Lattice constant a: theory against experiment

KTmS2 (R-3m)
- expt.: 3.997 Å (α-NaFeO2 type, X-ray diffraction)
- expt.: 3.976 Å (single crystal, single-crystal X-ray diffraction)
- calculated, DFT (PBEsol): 3.975 Å

HfCuGe (I4/mmm)
- expt.: 3.764 Å (single crystal, single-crystal X-ray diffraction)
- calculated, DFT (PBEsol): 3.741 Å

PrAg2Si2 (I4/mmm)
- expt.: 4.235 Å (diffraction)
- calculated, DFT (PBE): 4.25 Å

CeSF (P4/nmm)
- expt.: 4 Å (PbFCl type, X-ray powder diffraction)
- expt.: 4.01 Å (PbFCl type, X-ray powder diffraction)
- expt.: 3.993 Å
- calculated, DFT (PBEsol): 3.882 Å

Yb2O2Se (P-3m1)
- expt.: 3.754 Å (single crystal, 100 K, single-crystal X-ray diffraction)
- calculated, DFT (PBEsol): 3.713 Å
- calculated, HSE06 hybrid DFT: 3.732 Å

PbTe (Fm-3m)
- expt.: 6.46 Å (cubic, 298 K)
- calculated, DFT-LDA: 6.38 Å

CaFe2P2 (I4/mmm)
- expt.: 3.855 Å
- calculated, DFT (PBEsol): 3.793 Å
- calculated, r2SCAN meta-GGA: 3.797 Å
- calculated, DFT (PBE): 3.829 Å

K3NbO8 (I-42m)
- expt.: 6.803 Å (powder X-ray diffraction)
- expt.: 6.79 Å (K3CrO8 type)
- calculated, DFT (PBE): 6.899 Å
- calculated, r2SCAN meta-GGA: 6.815 Å
- calculated, DFT (PBEsol): 6.792 Å